Calculated properties

r²SCAN predicts that a neutral O vacancy in ZnO (F-43m) (32-atom cell, O-rich) has a formation energy E_f of 4.09 eV.
PBEsol+D3 predicts that a freestanding sheet of InTe (P6_3/mmc, #194) (1 layer) has a theoretical VBM–CBM gap of 1.57 eV. In experiments on InTe (P63/mmc), the band gap is 2.1 eV (film, 1 layer, scanning tunnelling spectroscopy).
LAK gives Sb substituting for Sn in IrSn2 (Fm-3m) (25% Sb) a density of electronic states g(E) within roughly 0.4 eV on either side of the Fermi level of 0.249 states/eV per atom.
PW91 gives delta-Al3Ni2 (P-3m1, #164) a volume of 14.0 A^3/atom.
PBE+D3(BJ) predicts that Sn(Sb) in AsGaInSb (P3m1, #156) (1 in 9) (remark: doubtful: it includes the strain energy of another functional's geometry) has a substitution energy of 0.63 eV.
PBEsol predicts that a (100) slab of B2CoW2 (Immm, #71) (6.3 Å film) has an E_vac − EF of 4.79 eV.
PBEsol gives Si4Sn3Ge (P-43m) a density of electronic states g(E) within roughly 0.4 eV on either side of the Fermi level of 0.046 states/eV per atom.
LDA gives a (001) slab of AlO4P (P2_1, #4) (13.4 Å film) (remark: doubtful: it includes the strain energy of another functional's geometry) a surface energy per unit area of 0.93 J m-2.